Calculated properties

## CdI2-type iron(II) bromide, freestanding sheet, 4 layers thick
r2SCAN+rVV10 results
density of electronic states g(E) within roughly 0.2 eV on either side of the Fermi level: 0.821 states/eV per atom
spin polarization near the Fermi level: -100 %
max. atomic spin moment ms: 3.573 Bohr magnetons

## Al3 Ni1 Pt1 (space group P3m1, No. 156)
SevenNet-l3i5 (machine-learned potential) results
E_form: -0.84 eV per atom

## ordered Sn0.5Ge0.25Si0.25N (space group Pma2, No. 28)
PBE results
volume: 13.6 Å^3/atom

## ordered WS0.5Se1.5 (space group C2/m, No. 12)
LDA results
calculated bandgap: 0.88 eV

## (11-20) Hg3 Se1 Te2 surface (space group P3m1, No. 156), thickness t = 4.5 Å
PBE results
calculated direct gap Eg,dir: 1.423 eV

## ordered Mg2Si0.25Ge0.75 (space group Pm-3m, No. 221)
PBE results
bulk modulus K: 52 GPa

## (0 1 0) Al2 As1 Ga1 P2 surface (space group Imm2, No. 44), thickness t = 3.9 Å
LDA results
remark: doubtful: it includes the strain energy of another functional's geometry
surface formation energy: 0.81 J m⁻²

## MgAl2O4 spinel (space group Fd-3m)
PBE results
a: 8.166 Å
expt.: a = 8.09 Å

## ordered Zn0.5Cd0.5In2O4 (space group F-43m, No. 216)
PBE0 results
calculated largest spacing between adjacent energy levels near the Fermi level: 3.420 eV
calculated HOMO-LUMO energy gap ΔEHL: 3.420 eV

## CoAuSi2 (space group Pmn21), (100) surface, 3.5 Å film
PBEsol results
density of electronic states g(E) within roughly 0.2 eV on either side of the Fermi level: 0.491 states/eV per atom

## LaLuZr2O7 (space group Imma)
r2SCAN+rVV10 results
remark: doubtful
hole effective mass (harmonic mean over directions): 1.391 m_e

## Fe (space group R-3m), Co substituting for Fe, under +4.5% of biaxial strain in the (111) plane, 5% Co
PBEsol results
density of electronic states g(E) within roughly 0.4 eV on either side of the Fermi level: 0.881 states/eV per atom
spin polarization near the Fermi level: 20.21 %
M_tot per cell: 45.19 Bohr magnetons
max. atomic spin moment ms: 2.397 Bohr magnetons

## TaMoN2 (space group P-3m1), (10-10) surface, 7.5 Å film
PBE results
E_vac − EF: 4.36 eV

## (1 1 0) Co1 Mo2 Ni1 surface (space group Pmmm, No. 47), thickness t = 6.5 Å
PBE results
density of electronic states g(E) within roughly 0.2 eV on either side of the Fermi level: 1.350 states/eV per atom

## ScCu2InO4 (space group P2/m), neutral O interstitial, 32-atom cell, from the pure elements
MACE-MPA-0 (machine-learned potential) results
energy of formation: -0.42 eV

## (11-20) ordered Sc0.5Al0.5N surface (space group P3m1, No. 156), thickness t = 5.0 Å
HSE06 results
calculated bandgap: 2.69 eV

## Cs3 La1 Lu2 S6 (space group C2/m, No. 12)
AM05 results
remark: doubtful: it includes the strain energy of another functional's geometry
E_form: -1.77 eV per atom

## (1 0 0) Co3 Li1 Na2 O6 surface (space group C2/m, No. 12), thickness t = 6.3 Å
PBE results
ionization potential: 3.08 eV

## (11-20) ordered Cd0.5Mg0.5S0.5Se0.5 surface (space group R3m, No. 160), thickness t = 6.3 Å
PBE results
surface formation energy: 0.42 J m⁻²

## Sr2HfTiO6 (space group I4/m)
PBE results
remark: doubtful
hole effective mass (harmonic mean over directions): 1.701 m_e

## (0 1 0) Pd1 S1 Se1 surface (space group Pca2_1, No. 29), thickness t = 17.6 Å
PBEsol results
surface formation energy: 0.58 J m⁻²

## niobium diselenide, phosphorus atom occupying a selenium lattice site (P_Se) in a sheet, +0.5% in-plane biaxial strain, 4.17% P doping
PBEsol results
E_vac − EF: 5.39 eV

## (11-20) Ag1 Al2 Cu1 surface (space group R3m, No. 160), thickness t = 8.6 Å
EAM (force field) results
surface formation energy: 1.21 J m⁻²

## S1 Se1 Sn1 (space group Imma, No. 74), neutral tin-on-selenium antisite (Sn_Se), pure-element reservoirs, 24-atom supercell
PET-OMat-S (machine-learned potential) results
energy of formation: 0.95 eV

## (11-20) ordered Cd0.5Zn0.5Se0.5Te0.5 surface (space group P3m1, No. 156), thickness t = 4.3 Å
PBEsol results
calculated direct gap Eg,dir: 2.437 eV

## akimotoite (magnesium metasilicate), (0001) surface, thickness t = 9.1 Å
PBE results
surface formation energy: 0.99 J m⁻²

## (1 1 1) L12 LiAl3 surface, thickness t = 11.6 Å
PBE+D3(BJ) results
remark: doubtful: it includes the strain energy of another functional's geometry
surface formation energy: 1.13 J m⁻²

## ordered In0.4Al0.6As0.8Sb0.2 (space group R3m, No. 160)
PET-OMat-S (machine-learned potential) results
lowest ω_opt(Γ) (< 0 if imaginary): 33.01 cm-1

## L10 AgAu
PBE results
volume: 17.8 Å^3/atom

## Mg1 O3 Zn2 (space group P3m1, No. 156), neutral vacancy on the oxygen sublattice (V_O) (site 6 of 6), calculated in a cell of 36 atoms
PBE+D3(BJ) results
calculated largest spacing between adjacent energy levels near the Fermi level: 1.601 eV
calculated HOMO-LUMO energy gap ΔEHL: 1.601 eV
expt.: Mg1 O3 Zn2 (alloy, P63mc): band gap 3.99 eV (film, optical transmission)

## S3 Se1 Sn1 Ti1 (space group P3m1, No. 156), neutral vacancy on the titanium sublattice (V_Ti), pure-element reservoirs, 24-atom supercell
PBE+D3(BJ) results
energy of formation: 7.12 eV

## Ge1 Ir1 Ni1 (space group P4/nmm, No. 129), cobalt atom occupying a nickel lattice site (Co_Ni), x_Co = 25%
r2SCAN+rVV10 results
spin polarization near the Fermi level: -27.13 %
M_tot per cell: 3.058 Bohr magnetons
max. atomic spin moment ms: 1.655 Bohr magnetons